Computed values

InGaO3 in R3c, no. 161, Mo incorporated on the In sublattice, 25% Mo doping by r2SCAN meta-GGA -> theoretical widest gap near the Fermi level 2.507 eV, theoretical gap between filled and empty levels 0.000 eV [experiment: undoped InGaO3 (β-Ga2O3 type, C2/m): band gap = 3.3 eV (approximate)]
CsMgCl3 in P63/mmc, no. 194, Br incorporated on the Cl sublattice, 1 of 18 replaced by HSE06@PBE -> theoretical widest gap near the Fermi level 6.474 eV, theoretical gap between filled and empty levels 6.474 eV [experiment: undoped CsMgCl3 (P63/mmc): band gap = 8.5 eV]